Calculations on ZnAgSrGe2 (#119) with PET-OMat-S (machine-learned potential) yield a bulk modulus of 56 GPa.
With PBEsol, we obtain for AlZnCuAg (#99) a bulk modulus of 124 GPa.
Calculations on ordered Hg0.25Zn0.5Cd0.25Te (#6) with PBEsol yield a bulk modulus of 45 GPa.
Calculations on Ni4PdW (#216) with PBEsol yield a bulk modulus of 267 GPa.
Calculations on RbPN2 (Fd-3m) with PBEsol yield a bulk modulus of 175 GPa.
Calculations on ordered In0.5Ga0.5Te0.25Se0.5S0.25 (#8) with optPBE-vdW yield a bulk modulus of 22 GPa.
Calculations on Ta4Hf3NbC4 (P1) with PBEsol yield a bulk modulus of 216 GPa.
Calculations on Al2Se5 (#87) with LDA yield a bulk modulus of 30 GPa.
Calculations on scheelite-type BaMoO4 (I41/a) with PET-OMAD-S (machine-learned potential) yield a bulk modulus of 60 GPa. Experimentally, it has a bulk modulus of 56 GPa (scheelite, high-pressure synchrotron powder X-ray diffraction).
With PET-OMAD-S (machine-learned potential), we obtain for MgCa2S3 (#164) a bulk modulus of 64 GPa.
Calculations on SnCuSr (#194) with optB88-vdW yield a bulk modulus of 42 GPa.
With r2SCAN+rVV10, we obtain for MoPbO2 (C2/m) a bulk modulus of 111 GPa.